First-principles data

Compound  Symmetry  Case  Theory  Remark  Result  expt.
Y2Ni2Sn  P4/mbm, #127  -  r2SCAN  -  unit-cell parameter a 7.358 angstrom; lattice parameter c 3.650 angstrom; density 6.956 g/cm³; average nearest-neighbour interatomic distance 2.697 angstrom; shortest interatomic distance 2.461 angstrom  -
AgInP2Se6  P-31c, #163  -  r2SCAN+D3(BJ)  -  unit-cell parameter a 6.489 angstrom; lattice parameter c 13.39 angstrom  a = 6.473 Å (295 K, powder X-ray diffraction)
Sc3In3Al2N8  C2, #5  point defect Cd(Sc) (site 3 of 3), site fraction 1/6  r2SCAN  -  unit-cell parameter a 6.411 angstrom; lattice parameter b 12.90 angstrom; lattice parameter c 5.445 angstrom; average bond length at the dopant site (6 nearest neighbors) 2.321 angstrom; ΔV_atom/V_atom 1.322 %  -
Ca2Pt4Al3Si  P-4m2, #115  -  r2SCAN  -  unit-cell parameter a 4.171 angstrom; lattice parameter c 10.45 angstrom  -
ScInAl2N4  R-3m, #166  point defect P(N) (site 4 of 5), x_P = 12.5%  r2SCAN  -  unit-cell parameter a 3.096 angstrom; lattice parameter c 62.96 angstrom; average bond length at the dopant site (6 nearest neighbors) 2.514 angstrom; ΔV_atom/V_atom 7.601 %  -
CuMnAs  P4/nmm, #129  point defect Mg(Mn), site fraction 1/8  PBEsol  -  unit-cell parameter a 3.640 angstrom; lattice parameter c 6.339 angstrom; average bond length at the dopant site (5 nearest neighbors) 2.658 angstrom; ΔV_atom/V_atom 3.184 %  -
ScMn4Al8  C2/m  Tl substituting for Al (12-fold site), 1 in 16  r2SCAN  -  unit-cell parameter a 9.961 angstrom; lattice parameter b 8.779 angstrom; lattice parameter c 4.881 angstrom; average bond length at the dopant site (12 nearest neighbors) 2.793 angstrom; ΔV_atom/V_atom 2.375 %  -
TiTa4Nb5  P4/mmm, #123  -  r2SCAN  -  unit-cell parameter a 3.297 angstrom; lattice parameter c 16.51 angstrom; density 11.44 g/cm³; average nearest-neighbour interatomic distance 2.851 angstrom; shortest interatomic distance 2.837 angstrom  -
NbRu2Fe  P4/mmm, #123  -  PBEsol  -  unit-cell parameter a 3.102 angstrom; lattice parameter c 5.890 angstrom; density 10.28 g/cm³; average nearest-neighbour interatomic distance 2.625 angstrom; shortest interatomic distance 2.608 angstrom  -
TaPt2Ni  Pmmn, #59  -  r2SCAN  -  unit-cell parameter a 4.441 angstrom; lattice parameter b 5.430 angstrom; lattice parameter c 4.802 angstrom  -
ZnReF6  R-3, #148  point defect Al(Zn), site fraction 1/4  r2SCAN  -  unit-cell parameter a 5.029 angstrom; lattice parameter c 13.78 angstrom; average bond length at the dopant site (6 nearest neighbors) 1.823 angstrom; ΔV_atom/V_atom -3.029 %  -
Ta3Ti2C5  R-3m, #166  -  r2SCAN  -  unit-cell parameter a 3.123 angstrom; lattice parameter c 38.18 angstrom  -
In2Ga2As3Sb  Pmm2, #25  -  r2SCAN  -  unit-cell parameter a 4.248 angstrom; lattice parameter b 8.464 angstrom; lattice parameter c 6.018 angstrom  -
MgCd2HgSe4  I-42m, #121  point defect Ag(Mg), site fraction 1/4  r2SCAN  -  unit-cell parameter a 6.055 angstrom; lattice parameter c 12.36 angstrom; average bond length at the dopant site (4 nearest neighbors) 2.607 angstrom; ΔV_atom/V_atom -0.027 %  -
FeGa  R-3m, #166  point defect Zn(Ga) (site 3 of 3), site fraction 1/13  PBEsol  -  unit-cell parameter a 12.23 angstrom; lattice parameter c 7.580 angstrom; average bond length at the dopant site (13 nearest neighbors) 2.714 angstrom; ΔV_atom/V_atom -0.178 %  -
Nb6NiAu  Pm-3, #200  point defect Pt(Ni), site fraction 1/4  r2SCAN  -  unit-cell parameter a 5.159 angstrom; average bond length at the dopant site (12 nearest neighbors) 2.915 angstrom; ΔV_atom/V_atom 0.661 %  -
wurtzite magnesium selenide  -  point defect S(Se), x_S = 4.17%  HSE06  -  unit-cell parameter a 4.220 angstrom; lattice parameter c 6.798 angstrom; average bond length at the dopant site (4 nearest neighbors) 2.477 angstrom; ΔV_atom/V_atom -0.631 %  -
orthorhombic vanadia  Pmmn, #59  point defect Ge(V), site fraction 1/8  r2SCAN  -  unit-cell parameter a 3.545 angstrom; lattice parameter b 11.49 angstrom; lattice parameter c 4.365 angstrom; average bond length at the dopant site (5 nearest neighbors) 1.832 angstrom; ΔV_atom/V_atom -0.301 %  -
calcium zirconium oxide  R3c, #161  -  r2SCAN  -  unit-cell parameter a 5.665 angstrom; lattice parameter c 14.36 angstrom; density 4.476 g/cm³; average nearest-neighbour interatomic distance 2.110 angstrom; shortest interatomic distance 2.052 angstrom  CaZrO3 (perovskite type, Pnma): density = 4.621 g/cm³ (X-ray cell volume)
CaPdIn2  -  (001) slab, slab thickness of about 8 Å  PBEsol  -  unit-cell parameter a 4.432 angstrom; lattice parameter b 10.32 angstrom; average nearest-neighbour interatomic distance 2.773 angstrom; thickness d from the bottommost to the topmost atom 6.732 angstrom  -
cadmium orthostannate  Pbam, #55  point defect As(Cd), site fraction 1/8  r2SCAN  -  unit-cell parameter a 5.737 angstrom; lattice parameter b 9.827 angstrom; lattice parameter c 3.226 angstrom; average bond length at the dopant site (6 nearest neighbors) 2.363 angstrom; ΔV_atom/V_atom 2.355 %  -
TaMn2S6  -  point defect As(S) (next to 2 Mn and 1 Ta) in a sheet, site fraction 1/18  PBEsol  -  unit-cell parameter a 3.260 angstrom; lattice parameter b 16.58 angstrom; thickness d from the bottommost to the topmost atom 3.181 angstrom; average bond length at the dopant site (3 nearest neighbors) 2.515 angstrom; ΔA_atom/A_atom -1.368 %  -
Mn23C6  Fm-3m  Au substituting for Mn (3-fold site), 1 in 23  PBEsol  doubtful  unit-cell parameter a 10.35 angstrom; average bond length at the dopant site (3 nearest neighbors) 2.297 angstrom; ΔV_atom/V_atom 3.007 %  -
VPt4S3Se7  Cm, #8  -  rVV10  -  unit-cell parameter a 22.03 angstrom; lattice parameter b 3.707 angstrom; lattice parameter c 8.313 angstrom; β (conventional cell) 111.6 deg  -